First-principles data

- HfTiZr2Ta4Ge4 [P4mm]: OFR2 density of states within about 0.4 eV of the Fermi level 0.528 states/eV per atom
- Ge8Bi2AsP3 [Pm]: r2SCAN+rVV10 density of states within about 0.4 eV of the Fermi level 0.341 states/eV per atom
- Mg2Si [Pnma], +1.6% uniaxial strain along [001], other dimensions held: r2SCAN density of states within about 0.4 eV of the Fermi level 0.172 states/eV per atom, energy relative to the unstrained cell 2.088 meV/atom, uniaxial stress, positive in tension 2.118 GPa
- HfTi3Sn2 [P-3m1], P-3m1 order with 43% unlike pairs: r2SCAN density of states within about 0.4 eV of the Fermi level 0.757 states/eV per atom, energy relative to the P-6m2 order -5.734 meV/atom
- NbW3S3Se5 [P3m1], -2% biaxial strain in the (0001) plane: rev-vdW-DF2 density of states within about 0.4 eV of the Fermi level 0.293 states/eV per atom, energy relative to the unstrained cell 12.45 meV/atom, mean in-plane stress, positive in tension -5.029 GPa
- Al9In3N2 [P-3m1]: HSEsol density of states within about 0.4 eV of the Fermi level 0.294 states/eV per atom
- SrPtSbAs [Cm]: r2SCAN density of states within about 0.4 eV of the Fermi level 0.313 states/eV per atom
- Au9CuAg2 [Cmmm]: vdW-DF-C09 density of states within about 0.4 eV of the Fermi level 0.268 states/eV per atom
- NaRuFeP2 [F222], F222 order: v2-sregTM density of states within about 0.4 eV of the Fermi level 0.517 states/eV per atom
- Ti3AlC2 MAX phase, -1% biaxial strain in the (11-20) plane: PBEsol density of states within about 0.4 eV of the Fermi level 0.317 states/eV per atom, energy relative to the unstrained cell 3.005 meV/atom, mean in-plane stress, positive in tension -3.951 GPa
- HfFe6Ge6 [P6/mmm]: WC density of states within about 0.4 eV of the Fermi level 0.975 states/eV per atom, spin polarisation near the Fermi level -40.75 %, largest spin moment on one atom 1.345 μB; vs experiment: ordered moment = 1.9 μB (for Fe, at a low temperature, by neutron diffraction, on a powder)
- HfTiRh6In4 [Amm2], +2% biaxial strain in the (001) plane: EV93 density of states within about 0.4 eV of the Fermi level 0.462 states/eV per atom